First-principles data

PBEsol run on Ba5Nb4O15 (P-3m1) finished: formation energy = -3.03 eV per atom
OFR2 run on fcc Ca (Fm-3m) finished: elastic constant C33 = 24.4 GPa, elastic constant C44 = 17.5 GPa, elastic constant C66 = 17.5 GPa [expt.: C44 16 GPa]
r²SCAN0 run on MgBa3Sb2O9 (P63/mmc, no. 194) finished: static dielectric constant = 15.8 [expt.: static permittivity 21.5 (ceramic, at 5.1 GHz)]
r²SCANh run on 6H-B phase of NiBa3Sb2O9 finished: formation energy = -2.30 eV per atom
HSEsol run on cubic barium zirconium oxide finished: electronic permittivity = 4.29 [expt.: electronic permittivity 4]
LDA run on MgCr2O4 (Fd-3m) finished: volume = 9.8 Å³ per atom [expt.: volume 10.33 Å³/atom (diffraction)]
QSGW run on defect chalcopyrite HgGa2S4 (I-4), on the r2SCAN structure finished: calculated band gap = 3.44 eV [expt.: band gap 2.84 eV (single crystal, photoelectric measurements)]
diffusion Monte Carlo run on alpha-indium monochloride (P213, no. 198), on the r2SCAN+rVV10 structure finished: cohesive energy = 2.85 eV per atom [expt.: cohesive energy 2.95 eV per atom]
optB88-vdW run on GdCd4O10B3 (Cm, no. 8) finished: volume = 12.2 Å³ per atom [expt.: volume 12.04 Å³/atom (293 K, diffraction)]
vdW-DF3-opt2 run on zincblende mercury(II) selenide (remark: without LO-TO splitting) finished: highest zone-center phonon frequency = 119 cm⁻¹ [expt.: highest zone-centre phonon 133 cm⁻¹ (90 K, Raman scattering)]
SCAN run on L12 Cu3Pd finished: volume = 12.3 Å³ per atom [expt.: volume 12.56 Å³/atom (diffraction)]
r²SCAN+D4 run on K2Ce(PO4)2 (I41/amd) finished: formation energy = -2.81 eV per atom
revPBE run on Mg7Si4O16H2 (C2, no. 5) finished: calculated band gap = 4.23 eV
revTPSS run on hexagonal Sc3In (P63/mmc) finished: formation energy = -0.34 eV per atom
LAK run on LuMnO3 (P63cm) finished: elastic constant C33 = 363 GPa, elastic constant C44 = 105 GPa, elastic constant C66 = 62.3 GPa
PBE+D3 run on K3NaSn3Se8 (P4/nbm) finished: formation energy = -0.78 eV per atom